Calculated properties

When ScLuO3 (space group P3m1) (-3% [1-100] uniaxial strain, lateral dimensions fixed) is calculated with LDA, the theoretical energy gap is 3.56 eV. When Bi2RuFeO6 (space group R3) (uniaxial strain ∥ [0001]: +0.8%) is calculated with PBE, the unit-cell parameter a is 5.651 angstrom, the unit-cell parameter c is 14.00 angstrom, the calculated density is 8.632 g/cm3, the avg. NN distance r_NN is 2.086 angstrom, the distance from ruthenium to the closest atom in its first coordination shell is 2.049 angstrom and the maximum first-shell bond length around ruthenium is 2.060 angstrom. When NiAsSe (space group P213) (8 GPa) is calculated with rSCAN, the atomic volume is 15.6 Å³/atom. Experimentally, NiAsSe (P213) at ambient pressure has a volume of 16.66 Å³/atom (diffraction). When RhCo (space group Pm) is calculated with PBEsol, the atomic volume is 12.2 Å³/atom. When Hf2ZrTi2N5 (space group Imm2) (+3% biaxial strain in the (001) plane, other dimensions held) is calculated with PBEsol, the avg. NN distance r_NN is 2.207 angstrom, the distance from hafnium to the closest atom in its first coordination shell is 2.208 angstrom and the maximum first-shell bond length around hafnium is 2.275 angstrom. When hexagonal lanthanum bromide (space group P63/m) (biaxially strained by +2.4% in the (0001) plane) is calculated with PBEsol, the strain energy per atom is 3.098 meV per atom and the average in-plane stress (σ_xx + σ_yy)/2 (tensile > 0) is 0.693 GPa. When Zn2AsI (space group P3m1) is calculated with LDA, the density of electronic states g(E) within roughly 0.2 eV on either side of the Fermi level is 0.162 states/eV per atom and the mean Fermi velocity ⟨v_F⟩ is 5.261 10⁵ m/s. When Ge5Sn7 (space group Cm) is calculated with PBEsol, the calculated density is 5.583 g/cm3, the avg. NN distance r_NN is 2.615 angstrom, the unit-cell parameter a is 22.66 angstrom, the unit-cell parameter b is 4.355 angstrom, the unit-cell parameter c is 7.197 angstrom and the conventional-cell β is 90.05 °. When Ru (space group Fm-3m) is calculated with r2SCAN, the density of electronic states g(E) within roughly 0.2 eV on either side of the Fermi level is 1.032 states/eV per atom, the mean Fermi velocity ⟨v_F⟩ is 7.161 10⁵ m/s, the Hill shear modulus is 193.0 GPa, the VRH Young's modulus is 485.6 GPa, the elastic stiffness coefficient c11 is 502.6 GPa and the elastic stiffness coefficient c12 is 250.1 GPa. In the lab, Ru (hcp, P63/mmc) shows a shear modulus of 170 GPa (298 K, annealed) and a Young's modulus of 431.49 GPa. When ScRh6C2S2 (space group Pm) is calculated with PBE, the density of electronic states g(E) within roughly 0.4 eV on either side of the Fermi level is 0.582 states/eV per atom. We ran SevenNet-l3i5 (machine-learned potential) on Sr2ZrPbO6 (space group P4/mmm) and found that its atomic volume is 15.2 Å³/atom. We ran RPBE on cubic BAs (space group F-43m) (-2.4% biaxial strain in the (001) plane) (remark: without LO-TO splitting) and found that its highest optical phonon frequency at Γ is 688 1/cm. Experimentally, unstrained BAs (zinc blende, F-43m) has a highest zone-centre phonon of 698 cm⁻¹ (single crystal, 294 K, Raman spectroscopy). When NbPt2Ti3 (space group Pmc21) is calculated with PET-OMat-S (machine-learned potential), the lowest q = 0 optical phonon frequency ν_opt (minus sign if imaginary) is 51.98 1/cm. We ran PBEsol on PbBi2SnO6 (space group R32) (at 7.5 GPa) and found that its unit-cell parameter a is 6.049 angstrom, its unit-cell parameter c is 14.42 angstrom, its calculated density is 9.154 g/cm3, its avg. NN distance r_NN is 2.117 angstrom, its distance from bismuth to the closest atom in its first coordination shell is 2.215 angstrom and its maximum first-shell bond length around bismuth is 2.389 angstrom. We ran PET-OMat-S (machine-learned potential) on NbSiC2 (space group P3m1) and found that its lowest q = 0 optical phonon frequency ν_opt (minus sign if imaginary) is 141.5 1/cm. We ran PBE on CuAu-ordered GaSb0.5As0.5 and found that its atomic volume is 26.9 Å³/atom. We ran r2SCAN on HfTaC2 (space group P4/mmm) and found that its unit-cell parameter a is 3.215 angstrom, its unit-cell parameter c is 4.534 angstrom, its calculated density is 13.59 g/cm3 and its avg. NN distance r_NN is 2.267 angstrom. In experiments on Ta0.5Hf0.5C (alloy, rock salt, Fm-3m), the density is 13.6 g/cm³ (X-ray diffraction). We ran PBEsol on a nanosheet of Sb2SeTe2 (+1.5% uniaxial strain along the shortest lattice vector, other dimensions fixed) and found that its theoretical lowest direct band-gap energy E_dir is 0.795 eV. We ran PBEsol on AuPdZn2 (space group Fm-3m) and found that its atomic volume is 14.5 Å³/atom. We ran optB88-vdW on HfTi3Si8 (space group Amm2) (+2.25% shear strain between [100] and [010]) and found that its density of electronic states g(E) within roughly 0.4 eV on either side of the Fermi level is 0.286 states/eV per atom. We ran r2SCAN on Li7Cr5O12 (space group C2/m) and found that its maximum local spin moment is 2.870 μ_B. We ran PBE+D3(BJ) on TaNBr (space group P3m1) (1.5 GPa) and found that its change in cell volume is -2.569 %. When Pd3Ir2NiSi3 (space group Pm) is calculated with SevenNet-l3i5 (machine-learned potential), the atomic volume is 13.9 Å³/atom. We ran LDA on Sr2RuSnO6 (space group Fm-3m) and found that its density of electronic states g(E) within roughly 0.2 eV on either side of the Fermi level is 0.457 states/eV per atom, its degree of spin polarisation around E_F is -73.62 % and its maximum local spin moment is 0.988 μ_B. We ran r2SCAN+rVV10 on Cd2PbZnO4 (space group Amm2) (6 GPa) and found that its theoretical energy gap is 0.00 eV. We ran PET-MAD-S 1.6 (machine-learned potential) on TiSnS4 (space group Imma) (uniaxial strain ∥ [001]: +1%) and found that its atomic volume is 21.9 Å³/atom. When TaNbSe2Te2 (space group P3m1) is calculated with PBE+D3(BJ), the atomic volume is 23.5 Å³/atom. We ran PET-OMat-S (machine-learned potential) on Ni3Pd (space group Pm-3m) (in the PdPt3 lattice) and found that its longitudinal sound speed in the polycrystalline material is 2.865 km/s, its v_t (polycrystal) is 1.911 km/s and its Debye temperature from elastic constants is 249.4 K. When ZrVSe4 (space group Pc) is calculated with LDA (remark: doubtful: it includes the strain energy of another functional's geometry), the formation energy is -0.90 eV/atom. We ran LDA on MnNi2SnS6 (space group Cm) and found that its density of electronic states g(E) within roughly 0.2 eV on either side of the Fermi level is 0.560 states/eV per atom. We ran PBE on Pt2Ni2GeSi3 (space group Pm) (biaxially strained by +1% in the (100) plane) and found that its density of electronic states g(E) within roughly 0.2 eV on either side of the Fermi level is 0.277 states/eV per atom, its strain energy per atom is 2.133 meV per atom and its average in-plane stress (σ_xx + σ_yy)/2 (tensile > 0) is 2.313 GPa. When a nanosheet of Hf4S4Te3Se (in the Ti4S4Te3Se lattice) is calculated with HSE06 (remark: doubtful: this k-mesh is coarse for a metal), the work function φ is 4.52 eV.